{"formula": "Nb6AlBi", "sg": "P4/mmm", "xc": "r2SCAN", "crystal density [g cm⁻³]": 8.32, "decomposition energy (negative if stable) [meV per atom]": 74, "atomisation energy per atom [eV atom⁻¹]": 5.64, "density of states at the Fermi energy [per eV per atom]": 0.66}
{"formula": "Sn2NaSb2", "sg": "R3m", "xc": "r2SCAN+rVV10", "crystal density [g cm⁻³]": 5.47, "decomposition energy (negative if stable) [meV per atom]": 42, "atomisation energy per atom [eV atom⁻¹]": 2.89, "density of states at the Fermi energy [per eV per atom]": 0.40}
{"formula": "OsRuTe4", "sg": "P21/c", "case": "start: HSE06", "xc": "G0W0@HSE06", "lowest direct HSE06+G0W0 bandgap [eV]": 0.59, "smallest vertical gap relative to the band gap Eg, both from HSE06-based G₀W₀ [eV]": 0.13}
{"formula": "Zn2Ir3Nb", "sg": "P-3m1", "xc": "r2SCAN", "net spin moment [μB per atom]": 0.00}
{"formula": "shandite-type SnInCo3S2", "xc": "r2SCAN", "E_form [eV atom⁻¹]": -0.33}
{"formula": "Hg12Mg17", "sg": "I-43m", "case": "(310) slab", "xc": "r2SCAN", "remark": "perhaps lowered by a distortion", "γ_surf [J/m²]": 0.60}
{"formula": "Ga8Zn16Ti8H", "sg": "Pm", "case": "treated as non-magnetic", "xc": "r2SCAN", "calculated E_gap [eV]": 0.00}
{"formula": "Sc2K4S5", "sg": "P21/c", "xc": "r2SCAN+rVV10", "average volume per atom [A^3/atom]": 25.9}
{"formula": "V4AlMg2LiO8", "sg": "I4/mmm", "xc": "r2SCAN+U", "E_form [eV atom⁻¹]": -2.56}
{"formula": "Al2Ni3Li", "sg": "P-3m1", "xc": "r2SCAN", "remark": "the magnetic order is undecided", "net spin moment [μB per atom]": 0.11}
{"formula": "Al2Ru3Si3", "sg": "P-4n2", "xc": "r2SCAN+rVV10", "net spin moment [μB per atom]": 0.00}
{"formula": "TaCu3Te4", "sg": "P-43m", "xc": "r2SCAN+rVV10", "K0 [GPa]": 38}
{"formula": "WHf3Sc4N8", "sg": "R-3m", "xc": "PBEsol", "crystal density [g cm⁻³]": 9.56, "decomposition energy (negative if stable) [meV per atom]": 47, "density of states at the Fermi energy [per eV per atom]": 0.27}
{"formula": "In23AgSb8S48", "sg": "Pm", "xc": "HSEsol", "calculated E_gap [eV]": 1.88}
{"formula": "Ag2Sb2O7", "sg": "Fd-3m", "xc": "r2SCAN", "remark": "the magnetic order is undecided", "maximum local moment m_max [μB]": 0.68, "saturation magnetisation μ_0M_s [T]": 0.14, "absolute DOS spin polarization at EF [%]": 76, "FM stabilisation energy against the most favourable competing order [meV per magnetic atom]": -2}
{"formula": "AcGe2", "sg": "P6/mmm", "xc": "r2SCAN+rVV10", "average volume per atom [A^3/atom]": 26.0}
{"formula": "Y2O2S", "sg": "Immm", "xc": "r2SCAN", "K0 [GPa]": 103}
{"formula": "Nd2Se3", "sg": "Pnma", "xc": "HSE06+D3", "remark": "4f levels left out", "calculated E_gap [eV]": 0.97, "observed": "Nd2Se3 (I-43d): band gap = 1.6 eV"}
{"formula": "Ga16Pt16Ta15Ti", "sg": "I-43m", "xc": "PBEsol", "modulus of rigidity (G) [GPa]": 65, "Young's modulus E [GPa]": 176}
{"formula": "SO3", "sg": "R-3c", "xc": "r2SCAN+rVV10", "K0 [GPa]": 211}
{"formula": "BaSr3HfSnO7S", "sg": "C2/m", "xc": "r2SCAN", "net spin moment [μB per atom]": 0.00}
{"formula": "CsSbSe2", "sg": "P21/c", "xc": "r2SCAN", "E_form [eV atom⁻¹]": -0.85}
{"formula": "Hf2Y3RbO9", "sg": "P21/m", "xc": "r2SCAN+rVV10", "average volume per atom [A^3/atom]": 14.0}
{"formula": "Ca4BiI5", "sg": "C2/m", "xc": "r2SCAN+rVV10", "calculated E_gap [eV]": 1.58}
{"formula": "Fe2Ca2O5", "sg": "Pbam", "xc": "r2SCAN+U", "crystal density [g cm⁻³]": 4.21, "decomposition energy (negative if stable) [meV per atom]": 40, "observed": "Fe2Ca2O5 (Pnma): density = 4.01 g/cm³"}
{"formula": "Ac3CsSb2S2", "sg": "R-3m", "xc": "r2SCAN+rVV10", "modulus of rigidity (G) [GPa]": 24, "Young's modulus E [GPa]": 60}
{"formula": "LuTlO2", "sg": "R-3m", "xc": "r2SCAN", "crystal density [g cm⁻³]": 10.52, "decomposition energy (negative if stable) [meV per atom]": 100, "atomisation energy per atom [eV atom⁻¹]": 5.55}
{"formula": "Mg7Ge9O24", "sg": "P2", "xc": "HSE06", "calculated E_gap [eV]": 3.04}
{"formula": "VO2Cl", "sg": "Ima2", "xc": "r2SCAN+rVV10", "E_form [eV atom⁻¹]": -2.03, "observed": "VO2Cl (phase not stated): formation enthalpy = -183 kcal/mol (298 K)"}
{"formula": "SnHfGaBiO8", "sg": "Imm2", "xc": "HSE06", "calculated E_gap [eV]": 2.07}
{"formula": "HfY2S5", "sg": "Pnma", "xc": "r2SCAN", "average volume per atom [A^3/atom]": 20.3, "observed": "volume = 19.96 Å³/atom (diffraction)"}
{"formula": "KBe2BO3F2", "sg": "R32", "case": "(0001) slab", "xc": "r2SCAN", "γ_surf [J/m²]": 0.38}